DFT results

Crystal & Space group & Case & Theory & Remark & Calculated direct gap Eg,dir [eV] & experiment \\
\hline
B3 aluminum arsenide & - & +3% uniaxial strain along [110] & GLLB-SC & - & 2.994 & unstrained AlAs (F-43m): smallest direct gap = 3.0 eV (300 K) \\
zinc-blende ZnTe & - & +1.5% biaxial strain in the (001) plane & GGA-PBEsol & - & 1.126 & unstrained ZnTe (F-43m): band gap = 2.39 eV (2 K) \\
beta-silicon carbide & - & at 3 GPa & GW (G0W0@PBE) & - & 5.641 & SiC (3C, F-43m) at ambient pressure: smallest direct gap = 6.0 eV (298 K) \\
Al3P2Sb & I-4m2, tetragonal & - & GLLB-SC & - & 2.089 & - \\
hexagonal diamond Si & P63/mmc & +1.5% biaxial strain in the (10-10) plane & GW (G0W0@PBE) & - & 1.579 & unstrained Si (Fd-3m): smallest direct gap = 3.4 eV (298 K, at Γ) \\
antifluorite lithium telluride & Fm-3m, cubic & - & GW (G0W0@PBE) & - & 4.646 & - \\
calcium magnesium nitride (CaMg2N2) & P-3m1, trigonal & -2.4% biaxial strain in the (0001) plane, other dimensions held & HSE & - & 3.623 & unstrained CaMg2N2 (P-3m1): band gap = 3.25 eV (powder, optical reflectance) \\
Sr2NH & R-3m & +2.4% uniaxial strain along [11-20], other dimensions held & GGA-PBEsol & - & 1.762 & - \\
Be2C & Fm-3m & -0.8% uniaxial strain along [111] & GW (G0W0@PBE) & - & 5.244 & - \\
3R-WS2 & R3m & - & GFN1-xTB (tight binding) & doubtful: it relaxed to a cell whose proportions differ from the given one's by over 8% & 2.160 & smallest direct gap = 2.06 eV (3R, 77 K, A exciton transition energy, exciton binding not added) \\
lithium borocarbide (LiBC) & P63/mmc, hexagonal & -0.5% uniaxial strain along [1-100] & HSE06@PBE & - & 1.954 & - \\
ZrO2 & P42/nmc & +3% uniaxial strain along [110] & DFT-LDA & - & 3.717 & ZrO2 (tetragonal, P42/nmc): smallest direct gap = 5.87 eV (film, nanostructure, 5 nm layers in Al2O3 nanolaminate, Al2O3 absorption subtracted, optical transmission and reflection) \\
AuLi3O & Pm-3m, cubic & - & GGA-PBE & - & 0.839 & - \\
NaInS2 & R-3m & - & PBE0@PBE & - & 3.740 & - \\
PbFCl-type SrFCl & - & - & PBE0@PBE & - & 8.125 & - \\
TiSiC2 & P-4m2, tetragonal & -1% biaxial strain in the (110) plane & HSE & - & 1.028 & - \\
defect chalcopyrite zinc thiogallate & I-4, tetragonal & on the lattice of CdGa2S4 & HSE06@PBE & - & 3.068 & - \\
rock-salt strontium sulfide & - & - & r²SCAN & - & 3.386 & smallest direct gap = 4.83 eV (NaCl structure, 2 K, at X) \\
wurtzite aluminum nitride & P63mc, hexagonal & - & DFT-LDA & - & 4.279 & band gap = 6.2 eV (wurtzite, 300 K, direct) \\
alpha-quartz silica & - & - & HSE06@PBE & - & 7.971 & SiO2 (P42/mnm): optical gap = 8.75 eV (single crystal, 290 K, optical absorption threshold) \\
AlB2N3 & I-4m2 & +1% biaxial strain in the (100) plane & HSE06@PBE & - & 4.933 & - \\
InAlPAs & P3m1 & -1.2% biaxial strain in the (0001) plane & HSE06@PBE & - & 2.004 & - \\
BeK4Sb2 & R-3m, rhombohedral & - & GGA-PBEsol & - & 1.074 & - \\
rubidium azide (RbN3) & R-3m, rhombohedral & - & HSE06@PBE & - & 5.410 & - \\